{"compound": "Pb2SnTiO6", "space_group": "Fm-3m", "method": "PBE", "atomic volume [Å³/atom]": 13.3}
{"compound": "RhIrO4", "space_group": "Cmmm", "system": "-1% isotropic strain within the (100) plane", "method": "PBE", "atomic volume [Å³/atom]": 10.7}
{"compound": "tetragonal BaTiO3", "space_group": "P4mm", "system": "-1% biaxial strain in the (001) plane", "method": "PW91", "atomic volume [Å³/atom]": 13.2, "measured": "unstrained BaTiO3 (P4mm): volume 12.81 Å³/atom (298 K, diffraction)"}
{"compound": "B4As3Sb", "space_group": "Cm", "method": "LDA", "atomic volume [Å³/atom]": 14.4}
{"compound": "scheelite SrWO4", "space_group": "I41/a", "system": "+2.4% uniaxial strain along [001]", "method": "PET-MAD-S 1.6 (machine-learned potential)", "atomic volume [Å³/atom]": 14.8}
{"compound": "TiTaCo6", "space_group": "P4/mmm", "system": "+1% uniaxial strain along [100]", "method": "PBEsol", "atomic volume [Å³/atom]": 11.3}
{"compound": "LaIr3", "space_group": "R-3m", "system": "at 8 GPa", "method": "r2SCAN", "atomic volume [Å³/atom]": 17.9}
{"compound": "body-centered cubic tantalum", "system": "+1.6% uniaxial deformation along [110]", "method": "PBE", "atomic volume [Å³/atom]": 18.4, "measured": "unstrained Ta (Im-3m): volume 18.06 Å³/atom (diffraction)"}
{"compound": "PdIrSi", "space_group": "P-62m", "method": "PET-OMat-S (machine-learned potential)", "atomic volume [Å³/atom]": 14.5}
{"compound": "NbSi7C8", "space_group": "P3m1", "system": "+3% isotropic strain within the (0001) plane", "method": "PBEsol", "atomic volume [Å³/atom]": 11.4}
{"compound": "rock-salt titanium carbide", "space_group": "Fm-3m", "method": "rSCAN", "atomic volume [Å³/atom]": 10.1, "measured": "volume 10.13 Å³/atom (diffraction)"}
{"compound": "InGaO3", "space_group": "R3c", "method": "CHGNet 0.3.0 (machine-learned potential)", "atomic volume [Å³/atom]": 11.4, "measured": "InGaO3 (P63/mmc): volume 11.42 Å³/atom (diffraction)"}
{"compound": "LaYO3 (lanthanum yttrium oxide)", "space_group": "P3m1", "method": "SevenNet-0 (machine-learned potential)", "atomic volume [Å³/atom]": 15.3}
{"compound": "TiMo", "space_group": "Cmmm", "method": "PET-MAD-S 1.6 (machine-learned potential)", "atomic volume [Å³/atom]": 16.0}
{"compound": "TiNbRh4", "space_group": "F-43m", "method": "revPBE", "atomic volume [Å³/atom]": 15.9}
{"compound": "NiMoP2", "space_group": "P6_3/mmc", "system": "+1.2% uniaxial deformation along [0001]", "method": "PBEsol", "atomic volume [Å³/atom]": 13.2}
{"compound": "ZrWN2", "space_group": "R-3m", "method": "PBE+rVV10L", "atomic volume [Å³/atom]": 11.0}
{"compound": "HgZnSSe", "space_group": "P3m1", "system": "+1% biaxial strain in the (11-20) plane", "method": "Stillinger-Weber (force field)", "atomic volume [Å³/atom]": 24.0}
{"compound": "HfNbC2", "space_group": "P4/mmm", "method": "PBEsol", "atomic volume [Å³/atom]": 11.6}
{"compound": "ordered Ga0.25Al0.75Sb0.5As0.5", "space_group": "Pm", "system": "+2% uniaxial deformation along [010]", "method": "PET-OMat-S (machine-learned potential)", "atomic volume [Å³/atom]": 27.0}
{"compound": "HfTiC", "space_group": "R3m", "system": "+1% isotropic strain within the (10-10) plane", "method": "PBEsol", "atomic volume [Å³/atom]": 14.6}
{"compound": "NiAl2", "space_group": "Fm-3m", "method": "r2SCAN", "atomic volume [Å³/atom]": 14.9}
{"compound": "ZrTiO4", "space_group": "P21/m", "method": "SevenNet-l3i5 (machine-learned potential)", "atomic volume [Å³/atom]": 11.4}
{"compound": "PdAuAg6", "space_group": "P4/mmm", "system": "-0.8% isotropic strain within the (001) plane", "method": "EAM (force field)", "atomic volume [Å³/atom]": 16.5}